First-principles data

With DFT-HSE06, we obtain for tetragonal barium molybdate(VI) (uniaxial [100] strain of +1.5%) a c lattice constant of 12.73 Å, a density of 4.867 g/cm³, an average nearest-neighbor distance ⟨d_NN⟩ of 1.926 Å, a minimum distance from Ba to its nearest neighbors of 2.747 Å, a longest Ba bond length in the first coordination shell of 2.816 Å and an avg. transverse strain ε_T of -0.544 %. When unstrained BaMoO4 (I41/a) is measured, a = 5.585, c = 12.829 Å (298 K, diffraction). When unstrained BaMoO4 (scheelite, I41/a) is measured, the density is 4.975 g/cm³.
With r2SCAN+rVV10, we obtain for ordered Sn0.5Ge0.5Se0.5Te0.5 in Pm a minimum distance from Ge to its nearest neighbors of 2.521 Å and a longest Ge bond length in the first coordination shell of 2.762 Å.
With vdW-DF-cx, we obtain for Ta3MoC4 in R-3m (remark: doubtful: it includes the strain energy of another functional's geometry) an E_form of -0.50 eV/atom.
Calculations on K2Cd2STeSe in Cm (biaxially strained by +1.5% in the (001) plane, cell otherwise fixed) with DFT-HSE06 yield an average nearest-neighbor distance ⟨d_NN⟩ of 2.782 Å, a minimum distance from Se to its nearest neighbors of 2.732 Å and a longest Se bond length in the first coordination shell of 2.750 Å.
With r2SCAN+D3(BJ), we obtain for C6Cl2Sb2S4 in P2_1/c a mean radius of the first coordination shell around the antimony site of 2.125 Å.
Calculations on ordered RbO4I0.5Br0.5 in I-4m2 with DFT-HSE06 yield a V/N of 20.0 Å³/atom.
Calculations on Pb7S3Se3Te in R3m (-1% (0001) biaxial strain) with DFT-r2SCAN yield a computed band gap of 0.54 eV.
Calculations on AgGaSe2 in R-3m with DFT-r2SCAN yield a V/N of 23.9 Å³/atom. In experiments on AgGaSe2 (I-42d), the volume is 24.26 Å³/atom (diffraction).
Calculations on BaFeO2H in P4/mmm with DFT-PBEsol yield a polycrystalline transverse sound velocity of 3.582 km/s and a θ_D from the mean sound velocity of 522.7 K.
With DFT-PBEsol, we obtain for rocksalt mercury monoxide in Fm-3m (NaCl-type starting structure) (remark: doubtful) a refractive index n (λ = 193 nm) of 1.532. Experimentally, HgO (yellow, Pnma) has a refractive index of 2.37.
Calculations on Hf2Ti2N in Cmmm with PBEsol+SOC yield a density of electronic states g(E) within roughly 0.2 eV on either side of the Fermi level of 0.743 states/eV per atom.
With DFT-r2SCAN, we obtain for Cu2HgSiSTe3 in Cm a θ_D from the mean sound velocity of 221.8 K.